DFT results

4Ha-tantalum diselenide, Ta-site Re (site 3 of 3), 1 out of 12 by HSE06+D3(BJ) => density of states N(E) averaged over approximately EF ± 0.4 eV 0.493 states/eV per atom
Ag₃In₅Sn (Cm), neutral antisite Ag on the In sublattice (site 3 of 5), cell size N_atoms = 27 by r2SCAN+SOC => density of states N(E) averaged over approximately EF ± 0.4 eV 0.377 states/eV per atom
Ba₂TaRuO₆ (Cmmm), O-site F (next to 2 Ru), 1 out of 18 by r²SCAN => density of states N(E) averaged over approximately EF ± 0.4 eV 0.116 states/eV per atom, degree of spin polarisation around EF -55.81 %, cell spin magnetic moment 2 μB, maximum local spin moment 0.755 μB
ZrSn₃S₇Se (P1), S-site Br (site 3 of 7), 1 out of 14 by r2SCAN+D3(BJ) => calculated largest energy gap near the Fermi level 0.349 eV, calculated gap between the highest occupied and lowest unoccupied levels 0.000 eV
Zr₄Ti₇MnV₄ (I4mm) by PBEsol => density of states N(E) averaged over approximately EF ± 0.4 eV 1.475 states/eV per atom
MgZn₂O₃ (Amm2) by SOGGA11-X => calculated largest energy gap near the Fermi level 5.109 eV, calculated gap between the highest occupied and lowest unoccupied levels 5.109 eV; vs expt.: MgZn2O3 (alloy, P63mc): band gap 3.99 eV (film, optical transmission)
α-copper(II) orthovanadate (P1̄), vanadium-site Te, 1 out of 4 by SCAN+rVV10 => cell spin magnetic moment 4.999 μB, maximum local spin moment 0.668 μB
Fe5B2 (Cmmm), (100) surface, 4.3 Å film by PBEsol => surface formation energy 3.28 J/m2
(001) LaGa₃ surface (C2/m), d_slab = 6.9 Å by r²SCAN => calculated energy band gap 0.00 eV
(110) Rb₂LiAlH₆ surface (Fm3̄m), d_slab = 8.4 Å by r2SCAN+D4+SOC => calculated smallest direct gap 2.575 eV
SnZnSSe (P3m1), sheet, 1 layer by r2SCAN+rVV10 (remark: doubtful) => CBM effective mass 0.58 mₑ
Ti₅WCo₄ (P4/mmm) by HSE06 => density of states N(E) averaged over approximately EF ± 0.2 eV 0.659 states/eV per atom
YbCu₂Si₂, (100)-oriented film, ~8 Å thick, outermost Cu replaced by Pt by SOGGA => E_vac − EF 4.30 eV
MgPt₃O₆ (Cmmm), Mg-site Li, 1 out of 4 by HSE06 (remark: doubtful) => cell spin magnetic moment 0.000 μB, maximum local spin moment 0.000 μB
(101) MgSc₄Ag surface (P4/mmm), d_slab = 12.6 Å by PBEsol => surface formation energy 1.35 J/m2
Y₃Ag₂In (P4/mmm) by TM => density of states N(E) averaged over approximately EF ± 0.2 eV 0.739 states/eV per atom
Ir₂CuZn₅ (I4/mmm), Ir-site Pd, 1 out of 8 by HSE06 => ΔE_sub -0.74 eV
(112̄0) ordered Ga₀.₂₅Al₀.₇₅P₀.₅As₀.₅ surface (P3m1), d_slab = 9.8 Å by TASK => electron affinity (EA) 3.37 eV
V₂ZnN (R3̄m), neutral vacancy on the N sublattice, cell size N_atoms = 28 by HSE06 => density of states N(E) averaged over approximately EF ± 0.4 eV 0.400 states/eV per atom
zinc-blende mercury selenide, Se-site S, 1 out of 27 by LDA => calculated gap between the highest occupied and lowest unoccupied levels 0.000 eV
YMoW₃Cu₃O₁₂ (R3̄) by HSE03 => magnetization M 0.00 Bohr magnetons per atom
Au₃Ag (I4/mmm) by r²SCAN => density of states N(E) averaged over approximately EF ± 0.4 eV 0.256 states/eV per atom
PdNiGe2 (P21/m), (010) surface, 7.0 Å film by r²SCAN => density of states N(E) averaged over approximately EF ± 0.2 eV 0.422 states/eV per atom
Au7Bi (Fm-3m), neutral H interstitial, 32-atom cell by vdW-DF2 => density of states N(E) averaged over approximately EF ± 0.4 eV 0.298 states/eV per atom